Simulation summary

V₂CoSr₃O₉ in P-3m1
functional: r2SCAN meta-GGA
magnetization M: 0.20 Bohr magnetons per atom

Co₇W in P4/mmm
functional: DFT-LDA
magnetization M: 0.95 Bohr magnetons per atom

VBiS₄ in P2/m, ε_biax = +2% in the (100) plane
functional: DFT-LDA
magnetization M: 0.00 Bohr magnetons per atom

Co₃Mo in Pm-3m, in the unit cell of NbCo₃
functional: DFT (PBEsol)
magnetization M: 0.16 Bohr magnetons per atom

CoZnRb₂Cl₆ in P-3m1
functional: DFT (PBEsol)
magnetization M: 0.30 Bohr magnetons per atom

TlInCo₄ in P-6m2
functional: r2SCAN meta-GGA
magnetization M: 1.04 Bohr magnetons per atom

V₃TiO₈ in C2/m, under +2.25% shear between [100] and [010]
functional: DFT-LDA
magnetization M: 0.23 Bohr magnetons per atom

Cr₃ZrHfN₅ in Imm2, in the unit cell of HfZrTi₃N₅
functional: DFT (PBE)
magnetization M: 0.81 Bohr magnetons per atom

KCu3MnS4 in P-43m, +1.5% biaxial strain in the (001) plane
functional: PW91
magnetization M: 0.33 Bohr magnetons per atom

CrTa₂N₃ in P-62m, 3 GPa
functional: LAK
magnetization M: 0.28 Bohr magnetons per atom

VS₂ (vanadium disulfide), free-standing 2D crystal, in the unit cell of NbS₂
functional: r2SCAN meta-GGA
magnetization M: 0.33 Bohr magnetons per atom

α-manganese sulfate, (001)-layered antiferromagnetic order
functional: WC
magnetization M: 0.00 Bohr magnetons per atom

Mn2Te3 in R-3c, -1.6% biaxial strain in the (0001) plane
functional: r2SCAN meta-GGA
magnetization M: 0.00 Bohr magnetons per atom

Cu₂NiCoTi₄ in P4mm
functional: DFT-LDA
magnetization M: 0.08 Bohr magnetons per atom

CoCrF₂Cl₂ in Cmmm
functional: DFT (PBE)
magnetization M: 0.17 Bohr magnetons per atom

SbFeO₃ in R3m, uniaxially strained by +0.75% along [0001]
functional: r2SCAN meta-GGA
magnetization M: 0.00 Bohr magnetons per atom

bcc iron in Im-3m
functional: DFT (PBEsol)
magnetization M: 2.14 Bohr magnetons per atom
experiment: saturation moment per atom = 2.22 μB (bulk)

Mn₉K₂O₁₉ in C2/m
functional: r2SCAN meta-GGA
magnetization M: 0.90 Bohr magnetons per atom

Al₃Co₃WTi in R-3m
functional: r2SCAN meta-GGA
magnetization M: 0.56 Bohr magnetons per atom

CoMgCs₂F₆ in P4/mmm
functional: PBE+U
magnetization M: 0.00 Bohr magnetons per atom

HfTi2VO8 in Cmmm, -0.8% biaxial strain in the (010) plane
functional: DFT-LDA
magnetization M: 0.08 Bohr magnetons per atom

Mn2SSe in R-3m, +4.5% biaxial strain in the (0001) plane
functional: DFT (PBEsol)
magnetization M: 0.00 Bohr magnetons per atom

NiCo₄Rh in P3m1, 2 GPa
functional: DFT (PBE)
magnetization M: 1.30 Bohr magnetons per atom

FeAs in P63/mmc, started as P63/mmc
functional: DFT (PBEsol)
magnetization M: 0.43 Bohr magnetons per atom

PdCo₂Mn in P4mm, uniaxially strained by +3% along [110]
functional: r2SCAN meta-GGA
magnetization M: 1.97 Bohr magnetons per atom

V₂TiBa₄O₁₀ in I4/mmm
functional: PBE+U
magnetization M: 0.12 Bohr magnetons per atom

Al₄AgNiCo₂ in Pmmm
functional: DFT (PBEsol)
magnetization M: 0.12 Bohr magnetons per atom

HgMnSe₂ in Cm
functional: DFT (PBE)
magnetization M: 0.00 Bohr magnetons per atom

CrKRbF₅ in C2/m
functional: r2SCAN meta-GGA
magnetization M: 0.00 Bohr magnetons per atom

antiperovskite RhFe₃N
functional: revTPSS
magnetization M: 1.78 Bohr magnetons per atom
experiment: net moment = 1.66 μB/atom (from the saturation magnetisation)

FeRb₂Si₂O₆ in C222₁
functional: PBE+U
magnetization M: 0.36 Bohr magnetons per atom

Fe₅Mn₅B₄Si₂ in Cm, -3% biaxial strain in (001), no Poisson relaxation
functional: DFT (PBEsol)
magnetization M: 0.82 Bohr magnetons per atom